Computed values

| Formula | Symmetry | System | experiment | Functional | Remark | Result |
|---|---|---|---|---|---|---|
| CsCl-type MnHg | - | - | volume = 18.38 Å³/atom (diffraction) | SevenNet-0 (machine-learned potential) | - | atomic volume 18.5 Å^3/atom |
| ordered Ge0.75Si0.25 | P-4m2 | [001] axis strained uniaxially by +2% | - | DFT (r2SCAN) | without LO-TO splitting | highest phonon wavenumber at q = 0 (without LO–TO splitting) 402 1/cm |
| GeHf2O6 | C222 | - | - | WC | - | calculated band gap Eg 4.43 eV |
| monoclinic InSe | C2/m | - | InSe (gamma (layered), R3m): highest zone-centre phonon = 227 cm⁻¹ (Raman) | optB88-vdW | without LO-TO splitting | highest phonon wavenumber at q = 0 (without LO–TO splitting) 204 1/cm |
| Ir | - | - | C44 = 256 GPa (fcc, 298 K), Poisson's ratio = 0.26 (fcc, 298 K, annealed), longitudinal speed of sound = 5380 m/s (fcc, 293 K), transverse speed of sound = 3.29 km/s (polycrystal), Debye temperature = 420 K (cubic) | DFT-LDA | - | elastic stiffness c44 291.3 GPa; Voigt-Reuss-Hill Poisson ratio ν_VRH 0.246; vL (polycrystal) 5.679 km/s; polycrystalline shear wave velocity 3.294 km/s; elastic Debye temperature θD 451.8 K |
| sodium silver tantalum oxide (NaAgTa2O6) | R3 | - | - | PBE+U | - | electron band mass 0.47 m_e |
| GaAlNP | Pmm2 | - | - | DFT (PBE) | - | formation energy per atom -0.46 eV atom⁻¹ |
| rock-salt SnS | Fm-3m | - | SnS (Pnma): shear modulus = 23.1 GPa (at room temperature, from the speeds of sound, on a sintered polycrystal), Young's modulus = 39.6 GPa (ultrasonic pulse echo) | r2SCAN+rVV10 | - | Voigt–Reuss–Hill shear modulus 34.16 GPa; Hill-averaged Young's modulus 86.51 GPa; energy difference ΔE with respect to the Pnma phase 88.59 meV per atom |